Simulation summary

Q: What does SevenNet-l3i5 (machine-learned potential) give for rhombohedral LuO<sub>6</sub>ScY<sub>2</sub> in R3, #146 (ordering with R3 symmetry, 54% of pairs unlike)?
A: The cell volume per atom is 13.8 Å^3/atom.

Q: What does DFT (PBE) give for rhombohedral Al<sub>5</sub>Ru in R-3c, #167?
A: The cell volume per atom is 15.0 Å^3/atom.

Q: What does MACE-MPA-0 (machine-learned potential) give for monoclinic ordered InGa<sub>0.5</sub>Al<sub>0.5</sub>O<sub>3</sub> in Cm, #8?
A: The cell volume per atom is 12.3 Å^3/atom.

Task: estimate the DFT (PBEsol) result for Co3NiC2 in Pm (+1.2% biaxial strain in the (001) plane).
Answer: cell volume per atom 9.0 Å^3/atom

Task: estimate the MACE-MPA-0 (machine-learned potential) result for tetragonal MoO<sub>6</sub>Te in P4/mbm, #127.
Answer: cell volume per atom 13.5 Å^3/atom

Q: What does SevenNet-l3i5 (machine-learned potential) give for monoclinic LaNa<sub>2</sub>O<sub>4</sub>Y in C2/m, #12 (uniaxial [100] strain of -3%)?
A: The cell volume per atom is 15.1 Å^3/atom.

Q: What does WC give for ScCu2GaO4 in P-3m1?
A: The cell volume per atom is 11.8 Å^3/atom.

Task: estimate the MACE-MPA-0 (machine-learned potential) result for trigonal ordered CuIn<sub>0.25</sub>Ga<sub>0.75</sub>O<sub>2</sub> in P-3m1, #164.
Answer: cell volume per atom 12.2 Å^3/atom

Task: estimate the GFN1-xTB (tight binding) result for monoclinic ordered Ge<sub>0.25</sub>Si<sub>0.75</sub> in C2/m, #12.
Answer: cell volume per atom 22.5 Å^3/atom

As measured, Sn (I41/amd) has a volume of 27.05 Å³/atom (diffraction).
Q: What does DFT (PBEsol) give for Sn in Cmcm?
A: The cell volume per atom is 37.7 Å^3/atom.

Q: What does DFT (PBEsol) give for trigonal Ge<sub>3</sub>Pb in P3m1, #156?
A: The cell volume per atom is 27.0 Å^3/atom.

In the lab, NaOH (P21/m) shows a volume of 10.98 Å³/atom (diffraction).
Task: estimate the PET-OMAD-S+D3(BJ) (machine-learned potential) result for NaOH in P4/nmm.
Answer: cell volume per atom 9.5 Å^3/atom